DFT results

Calculations on AgCu₄Hf (space group No. 216) with anisotropic Eliashberg theory in r2SCAN yield an anisotropic Migdal–Eliashberg critical temperature Tc calculated with r²SCAN of 0.5 K.

Calculations on ordered Hf₀.₅Zr₀.₅Mo₂ (space group No. 216) with anisotropic Eliashberg theory in r2SCAN yield an anisotropic Migdal–Eliashberg critical temperature Tc calculated with r²SCAN of 0.0 K.

Calculations on Ga₄NiTb (space group No. 63) with anisotropic Eliashberg theory in r2SCAN yield an anisotropic Migdal–Eliashberg critical temperature Tc calculated with r²SCAN of 0.7 K.

With anisotropic Eliashberg theory in r2SCAN, we obtain for AlTcHf₂ (space group No. 123) an anisotropic Migdal–Eliashberg critical temperature Tc calculated with r²SCAN of 0.0 K.

With anisotropic Eliashberg theory in r2SCAN, we obtain for Cu₂LiSi (space group No. 225) an anisotropic Migdal–Eliashberg critical temperature Tc calculated with r²SCAN of 0.0 K.

Calculations on Hf₂Si (dihafnium silicide) (space group No. 140) with anisotropic Eliashberg theory in r2SCAN yield an anisotropic Migdal–Eliashberg critical temperature Tc calculated with r²SCAN of 0.0 K.

With anisotropic Eliashberg theory in r2SCAN, we obtain for Bi₄ZnLa₂ (space group No. 115) an anisotropic Migdal–Eliashberg critical temperature Tc calculated with r²SCAN of 0.1 K.

With anisotropic Eliashberg theory in r2SCAN, we obtain for Hf3CSb (space group Cmcm) an anisotropic Migdal–Eliashberg critical temperature Tc calculated with r²SCAN of 0.3 K.

With anisotropic Eliashberg theory in r2SCAN, we obtain for Sr2Pt4In3 (space group Cmce) an anisotropic Migdal–Eliashberg critical temperature Tc calculated with r²SCAN of 0.3 K.

With anisotropic Eliashberg theory in r2SCAN, we obtain for TaTi₅N₆ (space group No. 12) an anisotropic Migdal–Eliashberg critical temperature Tc calculated with r²SCAN of 18.2 K.

With anisotropic Eliashberg theory in r2SCAN, we obtain for ordered Zr₀.₈Ti₀.₂N (space group No. 87) an anisotropic Migdal–Eliashberg critical temperature Tc calculated with r²SCAN of 15.8 K.

With anisotropic Eliashberg theory in r2SCAN, we obtain for Cu₂NdGe₂ (space group No. 139) an anisotropic Migdal–Eliashberg critical temperature Tc calculated with r²SCAN of 0.0 K.

With anisotropic Eliashberg theory in r2SCAN, we obtain for Lu₃CO₂ (space group No. 15) an anisotropic Migdal–Eliashberg critical temperature Tc calculated with r²SCAN of 0.1 K.

With anisotropic Eliashberg theory in r2SCAN, we obtain for Pd₃B (space group No. 62) an anisotropic Migdal–Eliashberg critical temperature Tc calculated with r²SCAN of 0.0 K.

Calculations on NbTiB₂ (space group No. 38) with anisotropic Eliashberg theory in r2SCAN yield an anisotropic Migdal–Eliashberg critical temperature Tc calculated with r²SCAN of 0.1 K.

With anisotropic Eliashberg theory in r2SCAN, we obtain for CdY₂Ge₂ (space group No. 127) an anisotropic Migdal–Eliashberg critical temperature Tc calculated with r²SCAN of 0.0 K.

Calculations on Zr₂Sb (space group No. 139) with anisotropic Eliashberg theory in r2SCAN yield an anisotropic Migdal–Eliashberg critical temperature Tc calculated with r²SCAN of 0.6 K.

Calculations on PdSmGe (space group No. 62) with anisotropic Eliashberg theory in r2SCAN yield an anisotropic Migdal–Eliashberg critical temperature Tc calculated with r²SCAN of 3.0 K.

With anisotropic Eliashberg theory in r2SCAN, we obtain for HfTa3Si2 (space group Fmm2) an anisotropic Migdal–Eliashberg critical temperature Tc calculated with r²SCAN of 0.7 K.

Calculations on HoPt7Si2 (space group I4/mmm) with anisotropic Eliashberg theory in r2SCAN yield an anisotropic Migdal–Eliashberg critical temperature Tc calculated with r²SCAN of 0.0 K.

Calculations on La₅AsS₄ (space group No. 139) with anisotropic Eliashberg theory in r2SCAN yield an anisotropic Migdal–Eliashberg critical temperature Tc calculated with r²SCAN of 0.1 K.

With anisotropic Eliashberg theory in r2SCAN, we obtain for Sr2CaGe2N2 (space group P21/m) an anisotropic Migdal–Eliashberg critical temperature Tc calculated with r²SCAN of 0.0 K.

With anisotropic Eliashberg theory in r2SCAN, we obtain for MgPd (space group P4/mmm) an anisotropic Migdal–Eliashberg critical temperature Tc calculated with r²SCAN of 0.0 K.

Calculations on GaPt₆Nb (space group No. 123) with anisotropic Eliashberg theory in r2SCAN yield an anisotropic Migdal–Eliashberg critical temperature Tc calculated with r²SCAN of 0.0 K.

With anisotropic Eliashberg theory in r2SCAN, we obtain for AuAs₂ (space group No. 15) an anisotropic Migdal–Eliashberg critical temperature Tc calculated with r²SCAN of 2.5 K.

Calculations on Pd4AuB (space group C2/c) with anisotropic Eliashberg theory in r2SCAN yield an anisotropic Migdal–Eliashberg critical temperature Tc calculated with r²SCAN of 0.0 K.

Calculations on Li2Pd3Au7 (space group Fmmm) with anisotropic Eliashberg theory in r2SCAN yield an anisotropic Migdal–Eliashberg critical temperature Tc calculated with r²SCAN of 0.0 K.

With anisotropic Eliashberg theory in r2SCAN, we obtain for CdEr₄S₂ (space group No. 63) an anisotropic Migdal–Eliashberg critical temperature Tc calculated with r²SCAN of 0.2 K.

With anisotropic Eliashberg theory in r2SCAN, we obtain for Ga₄Mg₇Sr₃ (space group No. 12) an anisotropic Migdal–Eliashberg critical temperature Tc calculated with r²SCAN of 0.2 K.

Calculations on orthorhombic CuS (space group Cmcm) with anisotropic Eliashberg theory in r2SCAN yield an anisotropic Migdal–Eliashberg critical temperature Tc calculated with r²SCAN of 0.0 K. In experiments on it, the superconducting temperature is 1.6 K.

With anisotropic Eliashberg theory in r2SCAN, we obtain for Zr6N5 (space group C2/m) an anisotropic Migdal–Eliashberg critical temperature Tc calculated with r²SCAN of 5.0 K.

With anisotropic Eliashberg theory in r2SCAN, we obtain for In₃Zn₂Nd₂ (space group No. 63) an anisotropic Migdal–Eliashberg critical temperature Tc calculated with r²SCAN of 0.0 K.